DFT results

When Sc2Ru (I4/mmm, No. 139) is calculated with PBEsol, the formation energy from the elements is -0.45 eV atom⁻¹.
We ran r2SCAN on MgSn3SbTe3 (Pm-3m, No. 221) and found that its total magnetic moment per atom is 0.00 Bohr magnetons per atom.
We ran r2SCAN+rVV10 on PbZnTe2 (P3m1, No. 156) and found that its crystallographic density Dx is 6.84 g/cm^3, its energy relative to the most stable decomposition products is 74 meV per atom and its cohesive energy Ec is 2.89 eV atom⁻¹.
We ran r2SCAN+rVV10 on KNaSe (P4/nmm, No. 129) and found that its average volume per atom is 28.3 Å^3/atom. As measured, KNaSe (Pnma) has a volume of 28.00 Å³/atom (diffraction).